Calculated properties

At the DFT-PBE level, intermetallic LuScIr2 (space group No. 225) shows a net moment of 0.00 μB per atom.
At the DD-r2SCANH with spin-orbit coupling level, Sb2O5 (space group No. 15) shows a computed band gap of 3.39 eV. Experiment gives Sb2O5 (phase not stated) a band gap of 3.0 eV (anodic passive film on the metal).
According to hybrid DFT (HSE06), double perovskite La2ZnTiO6 has a computed least direct gap of 4.69 eV. Experimentally, it has a band gap of 3.9 eV (powder, diffuse reflectance).
At the DFT (r2SCAN) level, TaW7H (tantalum tungsten hydride) (space group No. 25) shows a bulk modulus of 303 GPa.
According to r2SCAN+rVV10, CdTe (space group P6422) has an energy of formation of -0.45 eV per atom. As measured, CdTe (F-43m) has a formation enthalpy of -93 kJ/mol.
At the DFT-PBE level, CaNiF5 (calcium nickel fluoride) (space group No. 15) shows a largest atomic moment of 0.67 μB, a magnetisation of 0.00 T and a lead of parallel spins over the best other order of -93 meV per magnetic atom.
At the DFT (r2SCAN) level, KCr2Si2O8 (space group No. 8) shows an energy of formation of -2.56 eV per atom.
At the DFT (r2SCAN) level, Li3SCl (space group No. 26) shows a density of 1.70 g/cm³, an energy above competing phases of 89 meV/atom and a cohesive energy of 3.44 eV/atom.
According to r2SCAN+rVV10, Na2CdS2 (sodium cadmium sulfide) (space group No. 62) has a volume of 23.4 Å³ per atom.
At the DFT (r2SCAN) level, intermetallic MnCu (space group No. 123) shows a density of 7.60 g/cm³, a cohesive energy of 3.62 eV/atom and a states at Fermi level of 0.361 per eV per atom.
At the DFT (r2SCAN) level, intermetallic LiPrAl2 (space group No. 63) (remark: 4f moments left out; the magnetic order is undecided) shows a largest atomic moment of 0.06 μB, a magnetisation of 0.02 T, a size of the spin polarisation at Fermi level of 13 % and a lead of parallel spins over the best other order of 2.2 meV per magnetic atom.
According to DFT (r2SCAN), hexagonal GdCl3 has a bulk modulus of 38 GPa.
At the DFT (r2SCAN) level, intermetallic BaHg2Pb2 (space group No. 139) shows a density of 9.67 g/cm³, an energy above competing phases of 54 meV/atom and a cohesive energy of 2.10 eV/atom.
At the DFT-PBE level, L21 ScNi2Ga shows an energy of formation of -0.57 eV per atom.
At the PBEsol+U+V level, Sr2CoO3Cl (space group No. 107) (element: Co) shows a mean U by linear response of 6.81 eV, a mean V to the ligands by linear response of 1.36 eV and a d share of the valence-band top by PBEsol+U+V of 10 %.
According to DFT (r2SCAN), MgV3(BO3)2(CO3)2 (space group No. 2) has a largest atomic moment of 1.98 μB, a magnetisation of 0.44 T, a size of the spin polarisation at Fermi level of 100 % and a lead of parallel spins over the best other order of 2 meV per magnetic atom.
According to DFT (r2SCAN), CaNiSi (calcium nickel silicide) (space group No. 62) has an energy of formation of -0.51 eV per atom.
According to a study of an altermagnet's splitting in HSE06 (with r2SCAN+rVV10's k-mesh correction), CsMnWCl7 (cesium manganese tungsten chloride) (space group No. 131) has a mean altermagnetic splitting in HSE06 of 0.039 eV.
According to DFT (r2SCAN), BaGdScO4 (space group P4/nmm) has a density of 6.36 g/cm³, an energy above competing phases of 57 meV/atom and a cohesive energy of 6.58 eV/atom.
According to DFT (r2SCAN), NaAg2RhF6 (sodium silver rhodium fluoride) (space group No. 225) has an energy above competing phases of 70 meV/atom.
According to DFT (r2SCAN), maricite NaMnPO4 (space group No. 62) has a largest atomic moment of 4.18 μB, a magnetisation of 0.00 T and a lead of parallel spins over the best other order of -19 meV per magnetic atom.
At the r2SCAN+rVV10 level, InSbSe3 (space group Pnma) shows a volume of 27.1 Å³ per atom.
At the DFT-PBE level, BP3N6 (space group Cc) (no spin) shows a volume of 9.7 Å³ per atom.
At the r2SCAN+rVV10 with independent particles and HSE06's gap, at long wavelengths level, CsVCl6 (cesium vanadium chloride) (space group No. 166) (gap: HSE06, wavelength: 577, thickness: 500) shows a long-wave refractive index by independent particles of 2.29 and a long-wave birefringence by independent particles of 0.053.
According to r2SCAN+D4, POCl3 (space group No. 62) has an energy of formation of -1.26 eV per atom. Experimentally, POCl3 (phase not stated) has a formation enthalpy of -628.9 kJ/mol (298 K).
At the r2SCAN+rVV10 level, Cs2HgGeO4 (space group No. 5) shows a density of 6.47 g/cm³ and a cohesive energy of 3.78 eV/atom.
At the DFT-PBE level, smithsonite (ZnCO3) (space group R-3c) shows a volume of 9.8 Å³ per atom. As measured, ZnCO3 (R-3c) has a volume of 9.39 Å³/atom (diffraction).
According to DFT (r2SCAN), Mg(ClO4)2·4H2O (space group No. 12) has an electronic permittivity by r2SCAN of 2.21.
At the r2SCAN+D4 level, PoSe2 (space group No. 12) shows a computed excess of a free layer's least direct gap over its band gap of 0.26 eV, a depth of a free layer's highest filled level below the vacuum's of 5.67 eV, a step in the vacuum level across a free layer of 0.00 eV, a computed excess of a free layer's band gap over the crystal's of 1.10 eV and a net moment of a free layer of 0 μB per nm².
At the DFT (r2SCAN) level, BaOsN2 (barium osmium nitride) (space group No. 122) (no spin) shows a volume of 16.3 Å³ per atom.
According to DFT (r2SCAN), V3CN (space group P1) has a density of 6.00 g/cm³, an energy above competing phases of 28 meV/atom, a cohesive energy of 6.18 eV/atom and a states at Fermi level of 0.52 per eV per atom.
According to r2SCAN+U+rVV10, VMoCl6 (vanadium molybdenum chloride) (space group No. 22) has a net moment of 0.00 μB per atom.